Simulation summary

crystal, symmetry, method, atomic volume [A^3/atom], experiment
Cd1 Se4 Sn1 Tl2, I-42m, DFT (r2SCAN), 28.9, -
demicheleite-(I) (BiSI), -, r2SCAN+D4, 31.4, volume = 29.62 Å³/atom (diffraction)
D022 VNi₃, I4/mmm, r2SCANh, 10.7, volume = 11.14 Å³/atom (diffraction)
B2 HfCo, Pm-3m, BEEF-vdW, 16.0, volume = 15.84 Å³/atom (diffraction)
diamond cubic Si, Fd-3m, PBE+D3, 19.9, volume = 20.02 Å³/atom (diffraction)
rock-salt YbTe, -, DFT (r2SCAN), 30.8, volume = 32.31 Å³/atom (diffraction)
α-GeSe, Pnma, r2SCAN+D4, 23.9, volume = 22.91 Å³/atom (diffraction)
Ag2WO4, Pnn2, BEEF-vdW, 14.9, -
Ge3 Ti5, P6₃/mcm, vdW-DF-cx, 15.7, volume = 16.06 Å³/atom (diffraction)
sphalerite ZnSe, -, B3LYP, 24.1, volume = 22.55 Å³/atom (diffraction)
Br1 La1 O1, P4/nmm, r2SCANh, 21.8, volume = 21.31 Å³/atom (diffraction)
C15 ZrZn₂, -, HSE06+D3, 16.0, volume = 16.86 Å³/atom (diffraction)
Eu1 Ir2 Si2, I4/mmm, rev-vdW-DF2, 17.0, volume = 16.78 Å³/atom (diffraction)
Co3Al2Si3O12, Ia-3d, r2SCAN+rVV10, 9.3, volume = 9.40 Å³/atom (diffraction)
Cl1 Nb1 O8 Pb2 Se2, P2₁, DFT (r2SCAN), 16.8, "volume = 16.40 Å³/atom (293 K, diffraction)"
H1 I3 O9 Sr1, P2₁/c, LAK, 15.4, -
B1 LaSe, -, DFT (r2SCAN), 28.5, volume = 27.65 Å³/atom (diffraction)
Cu3PS4, Pmn21, B3LYP, 18.6, volume = 17.52 Å³/atom (diffraction)
ICl, P21/c, r2SCAN+rVV10, 33.3, volume = 35.72 Å³/atom (diffraction)
cristobalite-type BPO₄, -, optB86b-vdW, 10.4, volume = 10.38 Å³/atom (diffraction)
rock-salt SrSe, Fm-3m, optB88-vdW, 30.7, volume = 30.23 Å³/atom (diffraction)
In3 Ru1, P4₂/mnm, hybrid DFT (HSE06), 22.3, -
Cu3 K1 S2, C2/m, revTPSS, 17.4, volume = 18.23 Å³/atom (diffraction)
orthorhombic EuMnO₃, -, PBE0, 11.7, volume = 11.67 Å³/atom (diffraction)